Simulation summary

According to LDA, cubic CaVO3 (space group Pm-3m) (at 3 GPa) has a volume of 10.2 Å³/atom.
According to rigid-ion Morse (force field), O4 Si1 Sn1 (space group P2) (-2% uniaxial strain along [010]) has a volume of 14.5 Å³/atom.
According to GGA-PBE, Co1 Pd1 (space group R$\bar{3}$m) has a volume of 13.4 Å³/atom.
According to PET-OMat-S (machine-learned potential), Fe1 Ge1 Mo1 (space group P$\bar{6}$2m) (remark: not the ground state) has a volume of 13.7 Å³/atom.
At the GGA-PBEsol level, Pb2MnS3 (space group C2/m) shows a volume of 22.2 Å³/atom.
According to GGA-PBE, La3TaO7 (space group Cmmm) (+1% biaxial strain in the (001) plane) has a volume of 15.8 Å³/atom.
At the GGA-PBEsol level, rutile niobium(IV) oxide shows a volume of 11.6 Å³/atom. As measured, NbO2 (I41/a) has a volume of 11.71 Å³/atom (diffraction).
At the PET-OMat-S (machine-learned potential) level, MgTaNbO6 (space group P-421m) (-2.4% biaxial strain in the (001) plane) shows a volume of 11.5 Å³/atom.